Simulation summary

Compound & Symmetry & System & Method & Result & experiment \\
\hline
cubic BaSi₂ & P4₃32 & - & DFT-PBEsol & volume 25 Å³ per atom & BaSi2 (P-3m1): volume 25.20 Å³/atom (diffraction) \\
rhombohedral Pb₂Zn₃S₅ & R3m & at 6 GPa & M06-HF & calculated band gap 5.4 eV & - \\